First-principles data

Calculations on potassium tin trichloride (P2_12_12_1, #19) with r2SCAN+rVV10 yield a computed lowest direct bandgap of 3.46 eV.

Calculations on Rh2Te2O6(TeO3) (Cc, #9) with r²SCAN yield an atomic volume of 12.9 Å3/atom.

Calculations on ZnFe7Si4O16 (Pmn2_1, #31) with r2SCAN+U yield a net magnetic moment μ of 0.00 μB per atom.

With r2SCAN+U, we obtain for VAs2O5 (C2/c, #15) an atomic volume of 14.3 Å3/atom.

With DD-RSH-CAM with spin-orbit coupling, we obtain for Mg4ZrS5 (P63/mmc) an offset of the lowest direct gap above the band gap calculated with DD-RSH-CAM of 0.83 eV.

Calculations on LiGdMgSiO4F2 (I4_1/acd, #142) with HSE (remark: the magnetic order is undecided) yield a net magnetic moment μ of 0.00 μB per atom.

Calculations on Rb2Cu3AlS4 (Ibam, #72) with r2SCAN+rVV10 yield an atomic volume of 20.2 Å3/atom.

With r2SCAN+rVV10, we obtain for Ba2SrBeO4 (C2/c, #15) a formation energy per atom of -2.94 eV atom⁻¹.

Calculations on NbPo2 (C2/m, #12) with r2SCAN+rVV10 yield an elongation of the Wulff shape of 1.07, a flatness of the equilibrium crystal habit of 2.42, an area fraction of the dominant facet family in the Wulff shape of 44 %, an area-averaged γ of the equilibrium crystal shape (ECS) of 0.40 J m⁻², a formation energy E_f of 5 nm NPs of -0.148 eV atom⁻¹ and a Wadell sphericity of the Wulff polyhedron of 0.80.

With r2SCAN+rVV10, we obtain for CsScTeSe (P-3m1, #164) an atomic volume of 32.0 Å3/atom.

With r²SCAN, we obtain for TiNb3Co4Ge4 (P-43m, #215) a shear modulus of 95 GPa and an E of 243 GPa.

Calculations on DyRuB2 (Pnma) with r²SCAN yield an atomic volume of 12.3 Å3/atom.

Calculations on scandium sesquitelluride (P2_1/m, #11) with r2SCAN+rVV10 yield a formation energy per atom of -1.40 eV atom⁻¹.

Calculations on La3Mg3Ni2Ga(10-10) surface (P-62m, #189) (no spin) with GGA-PBEsol yield a surface energy γ of 1.01 J m⁻².

Calculations on PaNiAs (P-6m2, #187) with r²SCAN yield an atomic volume of 18.0 Å3/atom.

With HSE06+D3, we obtain for Sr4Bi2S7 (R-3m, #166) a computed E_g of 1.68 eV.

Calculations on chalcopyrite lithium gallium ditelluride (I-42d, #122) with HSE yield a computed lowest direct bandgap of 2.64 eV and a computed band gap with SOC of 2.24 eV. Experiment gives LiGaTe2 (I-42d) a band gap of 2.41 eV (chalcopyrite, single crystal, 298 K) and a band gap of 2.31 eV (chalcopyrite).

With r2SCAN+rVV10, we obtain for Ta2NiS6 (C2/m, #12) a bulk modulus B of 48 GPa.

Calculations on Ge2SeS (Pmc21) with r²SCAN yield a computed lowest direct bandgap of 1.32 eV and a computed band gap with SOC of 1.24 eV. When Ge2SeS (alloy, Pnma) is measured, the smallest direct gap is 1.38 eV (polarised absorption and photoreflectance) and the band gap is 1.38 eV (polarised absorption and photoreflectance).

Calculations on Na7InCl8 (P4/mmm) with the study of doping limits (r2SCAN+rVV10, against HSE06's band edges) yield an E_pin(p-type) − E_VBM of -0.03 eV and an n-type pinning energy below the CBM of 3.08 eV.

With r2SCAN+rVV10, we obtain for KF (P63/mmc) a shear modulus of 18 GPa and an E of 46 GPa. Measurements on KF (Fm-3m) find a shear modulus of 16.7 GPa (isotropic average of measured elastic constants) and a Young's modulus of 41 GPa.

Calculations on CeMo6Se6S2 (R-3) with GGA-PBEsol yield a maximum on-site magnetic moment of 0.45 μB, a magnetisation μ_0M of 0.00 T and an energy of the lowest non-ferromagnetic order relative to the ferromagnetic state of -5 meV per magnetic atom.

Calculations on CuPt-ordered GaAlAs2 with HSE yield a net magnetic moment μ of 0.00 μB per atom.

With HSE06 with spin-orbit coupling where it matters, at 300 K, we obtain for stannite Cu2HgGeS4 (I-42m) a hole density-of-states effective mass (HSE06) of 0.82 m₀.

Calculations on Li4CdZnIn4Se4S6 (P2_1/m, #11) with r2SCAN+rVV10 yield a bulk modulus B of 42 GPa.

Calculations on TiTaO3(PO4) (Pc, #7) with r²SCAN yield an atomic volume of 11.4 Å3/atom.

With HSE, we obtain for In3AlAs4 (P-43m, #215) a net magnetic moment μ of 0.00 μB per atom.

With r2SCAN, against HSE06's band edges, we obtain for a vanadium atom occupying an Al lattice site in Al14P8Te9 (P2_1, #4) a donor CTL below the CB minimum of 1.69 eV, an acceptor level above the VBM of 1.44 eV and a trap depth of the deepest defect level, relative to the nearest band edge of 0.46 eV.

With r2SCAN+rVV10, we obtain for Mg2N (P63mc) a net magnetic moment μ of 0.00 μB per atom.

Calculations on Ge2SiP4 (I-42m, #121) with LAK yield an atomic volume of 21.1 Å3/atom.

With r²SCAN, we obtain for cuprous selenide(102) surface (P4_32_12, #96) a surface energy γ of 0.23 J m⁻².

With r²SCAN, we obtain for the (100) surface of Ba4As2Te (I-42d) (remark: may be polar) a surface energy γ of 0.63 J m⁻².